compound; symmetry; case; functional; average volume per atom [Å3/atom]; measured
ordered In0.5Al0.5N; I-42d; -; r²SCAN; 13; -
Ba2YInSe5 (barium yttrium indium selenide); Cmc2_1; -; HSE06; 30; volume 29.37 Å³/atom (153 K, diffraction)
G-phase Sc6Ni16Ge7; -; -; r²SCAN; 13; -
Ti4CN3; R-3m; -; r²SCAN; 10; -
BiGaTeO6; P312; -; HSE06; 13; -
BaYAgSe3 (barium yttrium silver selenide); Cmcm; -; r2SCAN+rVV10; 27; volume 26.36 Å³/atom (diffraction)
SiC2N6H12F6; C2/m; -; r2SCAN+D4; 9; volume 9.50 Å³/atom (293 K, diffraction)
Ba3Sc(CO3)F7; Pnma; no spin; HSE06+D3; 15; Ba3Sc(CO3)F7 (Cmcm): volume 15.43 Å³/atom (diffraction)
AgCdAlTe3 (silver cadmium aluminum telluride); Cm; -; HSE06; 32; -
NiSO4; Cmcm; -; r2SCAN+U; 11; volume 10.68 Å³/atom (diffraction)
ordered Ba0.5Sr0.5O; R-3m; -; r²SCAN; 19; -
Fe3Ga4 intermetallic; C2/m; -; r²SCAN; 14; volume 13.88 Å³/atom (diffraction)